MoSeS in #164, +3.6% (0001) biaxial strain / PET-MAD-S 1.6+D3(BJ) (machine-learned potential) / cell volume per atom 20 Å3/atom
GaAlNP in #156, +1.6% (0001) biaxial strain / PBE+D3(BJ) / cell volume per atom 16 Å3/atom
Zn8S5Se3 in P3m1, +2% biaxial strain in the (0001) plane / PBEsol / cell volume per atom 21 Å3/atom
alpha-Sn in #227, -0.5% (111) biaxial strain / LDA / cell volume per atom 34 Å3/atom [experiment: unstrained Sn (Fd-3m): volume 34.19 Å³/atom (diffraction)]